First-principles data

With SevenNet-l3i5 (machine-learned potential), we obtain for antimony at the copper position in 2H-YCuO₂ (P6₃/mmc, No. 194) (1 in every 8 substituted) an energy of substitution of 1.3 eV.
With DFT (PBEsol), we obtain for a (100)-oriented SrMgGe surface (Pnma, No. 62) (thickness t = 7.8 Å) an ionization potential of 2.8 eV.
Calculations on Co₂Ni₃Cu (P-3m1, No. 164) with SOGGA (remark: doubtful: it includes the strain energy of another functional's geometry) yield a heat of formation of 0.1 eV atom⁻¹.
Calculations on the (110) surface of Ru5Pt4 (I4/mmm) (11.5 Å film) with optB88-vdW yield an E_vac − EF of 5.2 eV.
Calculations on the (10-10) face of rubidium nickel tribromide (RbNiBr₃) (P6₃/mmc, No. 194) (thickness t = 18.8 Å) with r2SCAN+rVV10 (remark: not the ground state) yield a surface energy σ of 0.2 J/m^2.
Calculations on a (010)-oriented La₂Ni₂Ga surface (C2/c, No. 15) (thickness t = 5.5 Å) with DFT (r2SCAN) yield a N(E) within ~0.2 eV of EF of 0.733 states/eV per atom.
Calculations on Mg₃RuO₆ (R-3, No. 148) with DFT (r2SCAN) yield a unit-cell edge length a of 8.557 Å and a lattice parameter c of 10.11 Å.
Calculations on Ba₂SrCaS₄ (P2/m, No. 10) with PET-MAD-S 1.6 (machine-learned potential) yield a V/N of 29 A^3/atom.
With DFT (LDA), we obtain for a neutral aluminum vacancy defect (next to 6 Al, 3 Cu, 2 Ni and 3 Pt) in PtNiCuAl₃ (P3m1, No. 156) (36 atoms per supercell) a N(E) within ~0.4 eV of EF of 0.256 states/eV per atom.
Calculations on a (001)-oriented Pd₅Ag₂ surface (C2/c, No. 15) (thickness t = 10.7 Å) with DFT (r2SCAN) yield a N(E) within ~0.2 eV of EF of 1.452 states/eV per atom.
Calculations on a neutral platinum-on-molybdenum antisite in MoPt₂Ag (P4/mmm, No. 123) (32-atom supercell, referenced to the pure elements) with DFT (r2SCAN) yield an E_form of 0.6 eV.
With DFT (PBEsol), we obtain for a (010)-oriented FePt₃Ga surface (C2/c, No. 15) (thickness t = 14.5 Å) a surface energy σ of 2.2 J/m^2.
With hybrid DFT (HSE06), we obtain for RbGaPH (P3m1, No. 156) a heat of formation of -0.4 eV atom⁻¹.
Calculations on the (11-20) surface of Hf4AuC2P (P-6m2) (8.3 Å film) with DFT (PBEsol) yield a N(E) within ~0.2 eV of EF of 0.321 states/eV per atom.
With DFT (r2SCAN), we obtain for a neutral interstitial helium atom in aluminum monoxycarbide (Al₂CO) (I-42d, No. 122) (32 atoms per supercell) a largest atomic shift in the host crystal of 0.080 Å.
Calculations on a (10-10)-oriented ScZrSnC surface (P6₃mc, No. 186) (thickness t = 11.6 Å) with DFT (r2SCAN) (remark: doubtful) yield a N(E) within ~0.2 eV of EF of 0.413 states/eV per atom.
Calculations on a neutral aluminum-on-lanthanum antisite in LaAl₃Ge₂ (P6₃/mmc, No. 194) (48-atom supercell, referenced to the pure elements) with r2SCAN+rVV10 (remark: doubtful: it includes the strain energy of another functional's geometry) yield an E_form of 4.5 eV.
Calculations on Ca₂CoWO₆ (P2₁/c, No. 14) with DFT (PBEsol) yield a calculated E_LUMO − E_HOMO of 0.000 eV.
Calculations on the (100) surface of Pb2Sn2S3Te (P-1) (6.9 Å film) with HISS (remark: doubtful: the cells may differ in a second way, such as a distortion that only some of them made, so their differences needn't come from the stated change) yield an E_vac − E_CBM of 4.8 eV.
Calculations on barium at the lanthanum position (next to 2 Si and 4 Te) in La₅SiTe₄ (I4/m, No. 87) (1 in every 20 substituted) with hybrid DFT (HSE06) yield a N(E) within ~0.4 eV of EF of 0.432 states/eV per atom.
With hybrid DFT (HSE06), we obtain for RbPb₂Br₅ (I4/mcm, No. 140) a calculated largest energy gap near the Fermi level of 3.871 eV and a calculated E_LUMO − E_HOMO of 3.871 eV. In the lab, RbPb2Br5 (I4/mcm) shows an optical gap of 3.42 eV (polarized optical absorption edge).
With hybrid DFT (HSE06), we obtain for a film, in (001) orientation, of ordered Ta₀.₈Nb₀.₂C (thickness of about 9 Å, with substitution of the outermost Ta by Ti) a N(E) within ~0.2 eV of EF of 0.155 states/eV per atom.
Calculations on Cd4MnS5 (I-4) with r2SCAN+rVV10 yield a maximum local spin moment of 4.359 μ_B.
With optB88-vdW, we obtain for indium at the magnesium position in ordered Mg₀.₂₅Hg₀.₇₅S (P-43m, No. 215) (1 in every 4 substituted) (remark: doubtful: it includes the strain energy of another functional's geometry) an energy of substitution of 2.1 eV.
With DFT (PBEsol), we obtain for Mg₃Y₃CuSi₂ (P-62m, No. 189) a N(E) within ~0.4 eV of EF of 0.381 states/eV per atom.
Calculations on Co₄Ga (I4/m, No. 87) with optPBE-vdW yield a calculated band gap of 0.0 eV.
With PET-OMat-S+D3(BJ) (machine-learned potential), we obtain for Ag₆Ga₄Al₂Se₉S₃ (P1, No. 1) a shear sound speed (polycrystalline) of 1.760 km/s and a θD^el of 205.5 K.
With DFT (r2SCAN), we obtain for the (100) surface of Ti4InGa (C2/m) (13.5 Å film) a mean NN distance of 2.753 Å, a slab thickness d between the centres of the outermost atoms of 12.08 Å and a separation of the closest pair of atoms of 2.694 Å.
Calculations on RuTlF₆ (R-3, No. 148) with hybrid DFT (HSE06) yield a calculated largest energy gap near the Fermi level of 2.687 eV, a calculated E_LUMO − E_HOMO of 2.687 eV and a maximum local spin moment of 1.903 μ_B.
Calculations on a neutral titanium interstitial in Ti₄P₃ (I-43d, No. 220) (28-atom cell, P-rich growth conditions) with DFT (r2SCAN) yield an E_form of 6.4 eV.
Calculations on carbon at the sulfur position in chalcopyrite copper gallium sulfide (I-42d, No. 122) (1 in every 16 substituted) with hybrid DFT (HSE06) yield a calculated largest energy gap near the Fermi level of 1.669 eV, a calculated E_LUMO − E_HOMO of 0.613 eV, a net spin magnetisation per cell of 0.000 μ_B and a maximum local spin moment of 0.002 μ_B. Measurements on undoped CuGaS2 (chalcopyrite, I-42d) find a band gap of 2.5 eV (298 K).
With DFT (PBEsol), we obtain for Sr6Si2SO (C2/m) a heat of formation of -1.2 eV atom⁻¹.